[r2SCAN+rVV10] rhombohedral Sr₄CoO₆ (R3̄c): cell volume per atom = 14 Å³ per atom
[r2SCAN+U] monoclinic CaLaMnFeO₆ (Pc): cell volume per atom = 11 Å³ per atom
[r²SCAN] Ir2NbAl (P4/mmm): cell volume per atom = 15 Å³ per atom
[r²SCAN] monoclinic silver carbonate: cell volume per atom = 13 Å³ per atom [experiment: volume 12.57 Å³/atom (diffraction)]
[r²SCAN] tetragonal YZn₁₁ (I4₁/amd): cell volume per atom = 15 Å³ per atom
[r²SCAN] orthorhombic BaCu₂Te₂ (Pnma): cell volume per atom = 26 Å³ per atom
[r²SCAN] trigonal Ba₇SrBi₁₆O₄₈ (P3̄1m): cell volume per atom = 17 Å³ per atom
[r²SCAN] monoclinic Al₃₆(CN)N₃₅ (Cm): cell volume per atom = 10 Å³ per atom
[r²SCAN] Ni2Cu (P-3m1): cell volume per atom = 11 Å³ per atom
[r²SCAN] Zr3NbN2 (Cmcm): cell volume per atom = 15 Å³ per atom
[r2SCAN+rVV10] trigonal Hg₅Te₄S (P3m1): cell volume per atom = 33 Å³ per atom
[r²SCAN] orthorhombic PaSbO₅ (Cmce): cell volume per atom = 14 Å³ per atom